Q: What does DFT (PBE) give for GeSnO3 (Amm2, No. 38) (remark: doubtful)?
A: The calculated band-gap energy is 1.00 eV.

When CrNaSi2O6 (C2/c) is measured, the ordered moment is 2.3 μB (for Cr).
Q: What does PBE+U give for kosmochlor (CrNaSi2O6)?
A: The largest on-site spin moment is 2.920 Bohr magnetons.

Task: estimate the DFT (PBEsol) result for Ru4GeC3 (R3m, No. 160).
Answer: mass density 8.617 g/cm³, mean distance to the closest neighbouring atom 1.993 Å, unit cell dimension a 6.030 Å, length of lattice vector c 9.418 Å and mean distance d_avg of the 13 nearest atoms from the C site 2.799 Å

Task: estimate the rVV10 result for GeBiGa3Te7 (P3m1, No. 156) (ε_biax = +0.75% in the (0001) plane).
Answer: volume per atom 30.2 A^3/atom

Q: What does WC give for VNbN2 (P3m1)?
A: The near-Fermi-level density of states (DOS, window half-width ≈ 0.2 eV) is 0.558 states/eV per atom and the mean carrier speed at the Fermi energy is 2.644 10⁵ m/s.

Task: estimate the PBE+D3(BJ) result for MoWTa2Se8 (Pmm2, No. 25) (ε_biax = +3.6% in the (010) plane) (remark: doubtful).
Answer: near-Fermi-level density of states (DOS, window half-width ≈ 0.4 eV) 0.462 states/eV per atom

Experiment gives KBiO2 (C2/c) a volume of 18.92 Å³/atom (diffraction).
Task: estimate the SevenNet-0 (machine-learned potential) result for KBiO2 (R-3m).
Answer: volume per atom 18.0 A^3/atom

Measurements on unstrained SiO2 (P42/mnm) find a highest zone-centre phonon of 966.2 cm⁻¹ (Raman).
Task: estimate the BKS (force field) result for orthorhombic tridymite (SiO2) (C2221, No. 20) (uniaxial strain ∥ [100]: -0.8%) (remark: without LO-TO splitting).
Answer: ω_max(Γ) 1263 cm⁻¹